Benchmark for CaGa2O4 (P21/c)

Volume: experiment: 13.29 Å³/atom (diffraction) | calculated: r²SCANh 13.15 Å³/atom; HSE06 13.38 Å³/atom; r2SCAN 13.22 Å³/atom